DFT (r2SCAN) gives T′-phase Nd$_2$CuO$_4$ an a-axis lattice constant of 3.949 Å and a lattice parameter c of 12.269 Å. As measured, Nd2CuO4 (I4/mmm) has a = 3.941, c = 12.163 Å (Nd2CuO4 type (T')).
hybrid DFT (HSE06) predicts that BaNiF4 in Cmc21 has a μ$_{spin}$(Ni) of 1.74 Bohr magnetons. In the lab, BaNiF4 (Cmc21) shows an ordered moment of 2 μB (for Ni, approximate; moments along b axis).
PBE0 predicts that Zr$_2$SnC MAX phase has an isotropic shear modulus of 86.6 GPa, an isotropic modulus of elasticity E of 214 GPa, a polycrystalline Poisson's ratio ν of 0.238, an elastic modulus C$_{11}$ of 235 GPa, an elastic modulus C$_{12}$ of 69.8 GPa and an elastic modulus C$_{13}$ of 95.2 GPa. When it is measured, the Young's modulus is 178 GPa (211 MAX phase).
revPBE+D3 gives LiZnPO$_4$ in Cc an ε$_s$ of 6.
PBE0 predicts that BaV2O5(SeO3) in Pnma (on the r2SCAN structure) has a calculated minimum direct energy gap of 4.08 eV. When it is measured, the band gap is 2.13 eV (powder, UV-vis diffuse reflectance).
DFT (PBE) predicts that B27-TiB has an a-axis lattice constant of 6.112 Å, a unit cell dimension b of 3.053 Å and a lattice parameter c of 4.567 Å. As measured, TiB (Pnma) has a = 6.14, b = 3.06, c = 4.57 Å (polycrystal, Debye-Scherrer X-ray powder diffraction, on the paper's own axes).
r2SCAN0 gives rhodochrosite (manganese carbonate) a cell volume per atom of 10 Å³ per atom. As measured, MnCO3 (R-3c) has a volume of 10.29 Å³/atom (295 K, diffraction).
r2SCAN+rVV10 gives Li$_2$B$_4$O$_7$ in I4$_1$cd a bulk elastic modulus of 45 GPa.